Calculated properties

At the BEEF-vdW level, monoclinic Nb-W-Mo compound Nb<sub>2</sub>WMo<sub>6</sub> (C2/m) shows a density of states within about 0.2 eV of the Fermi level of 0.538 states/eV per atom.

At the MACE-MPA-0 (machine-learned potential) level, Ca2Ag (I4/mmm) shows an energy of formation of -0.23 eV/atom.

According to optB88-vdW, the (110) surface of Ti2NbRh3 (P4/mmm) (6.2 Å film) has a density of states within about 0.2 eV of the Fermi level of 0.904 states/eV per atom.

At the PET-MAD-S 1.6 (machine-learned potential) level, BaSr3In4P4 (I4mm) shows an energy of formation of -0.85 eV/atom.

At the DFT (r2SCAN) level, a neutral P vacancy (site 5 of 5) in Ta3Nb5P8 (P1) (32-atom cell) shows a mean outward shift of the defect site's first shell of neighbours of 0.021 Å and a largest shift of a host atom of 0.060 Å.

According to r2SCAN+D3(BJ)-ATM, the (11-20) surface of MgVN2 (R-3m) (4.3 Å film) has an electron affinity of 3.67 eV.

At the SevenNet-l3i5 (machine-learned potential) level, the (110) surface of Mg2Rh (I4/mmm) (11.2 Å film) shows a surface energy of 0.84 J/m2.

According to hybrid DFT (HSE06), rhombohedral lithium copper chloride Li<sub>4</sub>CuCl<sub>5</sub> (R3m) has a theoretical widest gap near the Fermi level of 3.697 eV and a theoretical gap between filled and empty levels of 3.697 eV.

According to HSE12, Ni<sub>Pt</sub> in cubic Ca-La-Pt compound CaLaPt<sub>4</sub> (F-43m) (site fraction 1/16) has a density of states within about 0.4 eV of the Fermi level of 0.488 states/eV per atom.

At the DFT (PBEsol) level, cubic Cr-Ir-Al compound CrIrAl<sub>2</sub> (Fm-3m) shows a lowest optical phonon at the zone centre (negative if imaginary) of 187.0 cm⁻¹.

According to hybrid DFT (HSE06), orthorhombic tungsten oxide WO<sub>2</sub> (Pbcn) has a theoretical band gap of 0.00 eV.

According to DFT (LDA), Sb<sub>Zn</sub> (site 1 of 4) in trigonal Hg<sub>2</sub>Zn<sub>4</sub>SeTe<sub>5</sub> (P3m1) (site fraction 1/12) (remark: doubtful: it includes the strain energy of another functional's geometry) has a substitution energy of 2.33 eV.

According to hybrid DFT (HSE06), rhombohedral Cd<sub>3</sub>ZnS<sub>3</sub>Te (R3m) has a theoretical smallest direct gap of 1.789 eV and a hole mass (harmonic mean over directions) of 0.356 m_e.

At the AM05 level, Vac<sub>H</sub><sup>0</sup> (2-fold site) in tetragonal barium calcium titanium hydride BaCa<sub>2</sub>Ti<sub>2</sub>H<sub>14</sub> (I4/mmm) (simulation box of 38 atoms) shows a net spin moment of the cell of 0.999 μB and a largest spin moment on one atom of 0.577 μB.

According to hybrid DFT (HSE06), delafossite CuGaO<sub>2</sub> (R-3m) has a theoretical band gap of 2.45 eV. In the lab, it shows a band gap of 2.55 eV (powder, optical absorption).

At the hybrid DFT (HSE06) level, hexagonal Zr-Rh-Ni-Ga compound Zr<sub>3</sub>RhNi<sub>2</sub>Ga<sub>3</sub>(10-10) surface (P-62m) (d<sub>slab</sub> = 12.0 Å) shows a density of states within about 0.2 eV of the Fermi level of 0.537 states/eV per atom.

At the DFT (r2SCAN) level, Nb<sub>Ta</sub><sup>0</sup> (next to 4 Au, 4 Nb and 6 Ta) in tetragonal Ta-Nb-Au compound Ta<sub>3</sub>Nb<sub>2</sub>Au (P4/mmm) (relative to the pure elements, supercell of 24 atoms) shows a defect formation energy of -0.06 eV.

According to DFT (r2SCAN), hexagonal Co (P6/mmm) has a net moment of 1.75 μB/atom. Experimentally, Co (α) has a saturation moment per atom of 1.71 μB.

According to SOGGA, monoclinic cesium aluminum selenide CsAlSe<sub>2</sub> (C2/c) has a theoretical smallest direct gap of 2.669 eV.

According to DFT (LDA), a sheet of InGaSe2 (Pmm2) (1 layer) has an ionization energy of 5.85 eV.

At the vdW-DF3-opt2 level, CrB-type ScSi (Cmcm) shows a theoretical band gap of 0.00 eV. As measured, ScSi (Cmcm) has a band gap of 0 eV (metallic, no gap).

According to DFT (r2SCAN), Se<sub>Bi</sub> in cubic K<sub>3</sub>Bi (site fraction 1/8) has a theoretical widest gap near the Fermi level of 0.599 eV and a theoretical gap between filled and empty levels of 0.000 eV.

According to HISS, CuCoS2 (R-3m) has a theoretical band gap of 1.74 eV.

At the PET-OMat-S (machine-learned potential) level, tetragonal niobium iridium silicide Nb<sub>2</sub>IrSi<sub>2</sub> (P4/mbm) shows a shear modulus (Hill average) of 107.9 GPa, a Young's modulus (Hill average) of 273.9 GPa, an elastic constant C11 of 369.6 GPa, an elastic constant C12 of 155.0 GPa, an elastic constant C13 of 129.3 GPa and an elastic constant C33 of 253.8 GPa.